Computed values

According to HSE06, rhombohedral HoZnAsO (#166) (remark: 4f levels left out) has a calculated bandgap energy of 1.29 eV.

According to r2SCAN+rVV10, orthorhombic antiperovskite Sr3SiO has a calculated bandgap energy of 0.47 eV. As measured, it has a band gap of 0.84 eV (powder, diffuse reflectance).

According to r²SCAN, orthorhombic CaYSiO3N (#62) has a calculated bandgap energy of 2.85 eV.

According to HSE06, cubic BeWO4 (#223) has a calculated bandgap energy of 6.30 eV.